Calculated properties

| Compound | Space group | Method | Remark | Energy of formation [eV/atom] | measured |
|---|---|---|---|---|---|
| Gd12Fe6Sn | Im-3 | PBE+U | - | -0.08 | - |
| trigonal AuSbO2 | P3m1, No. 156 | PBE | doubtful: it includes the strain energy of another functional's geometry | -0.33 | - |
| hexagonal WBiI | P-6m2, No. 187 | PET-OMat-S (machine-learned potential) | doubtful: it includes the strain energy of another functional's geometry | 0.72 | - |
| orthorhombic Ga3PAs2 | Imm2, No. 44 | PBEsol | - | -0.34 | - |
| cubic MgPbAl4O8 | F-43m, No. 216 | r2SCAN | - | -2.83 | - |
| LiInNF | R3m | PBE+D3(BJ) | - | -1.15 | - |
| orthorhombic Ca2In2O5 | Ima2, No. 46 | PBEsol | - | -2.19 | - |
| rhombohedral K6NbAsSe8 | R3, No. 146 | r2SCAN | - | -1.15 | - |
| monoclinic ordered AlAs0.875Sb0.125 | Pm, No. 6 | PET-OMat-S (machine-learned potential) | - | -0.42 | - |
| TaWC2 | P-6m2 | PBE | - | -0.17 | - |
| tetragonal LaTiAl2O6 | P4/nbm, No. 125 | MACE-MPA-0 (machine-learned potential) | - | -3.04 | - |
| trigonal platinum ditelluride | P-3m1, No. 164 | optB88-vdW | doubtful: it relaxed to a cell whose proportions differ from the given one's by over 8% | -0.30 | formation enthalpy -81 kJ/mol (powder, 298.15 K, calorimetry) |